How well do first-principles methods describe Sr2NBr (R-3m)?

Lattice constant a. Measurements give 3.932 Å (diffraction). Calculations give 3.937 Å with r²SCAN, 3.956 Å with GGA-PBE and 3.892 Å with GGA-PBEsol.

Volume. In the lab it is 24.37 Å³/atom (diffraction). Calculations give 25.02 Å³/atom with CHGNet 0.3.0 (machine-learned potential), 24.54 Å³/atom with optB88-vdW, 24.99 Å³/atom with GGA-PBE, 23.74 Å³/atom with PET-OMAD-S (machine-learned potential), 24.25 Å³/atom with PBE+D3(BJ), 24.75 Å³/atom with rev-vdW-DF2, 24.49 Å³/atom with PBE+D4, 23.87 Å³/atom with WC, 24.5 Å³/atom with HSE, 24.53 Å³/atom with r²SCAN, 24.14 Å³/atom with r²SCAN+rVV10, 24.63 Å³/atom with PET-MAD-S 1.6 (machine-learned potential), 22.82 Å³/atom with DFT-LDA and 23.87 Å³/atom with GGA-PBEsol.

Lattice constant c. Experiment gives 21.838 Å (diffraction). Calculations give 22.22 Å with GGA-PBE, 21.83 Å with GGA-PBEsol and 22 Å with r²SCAN.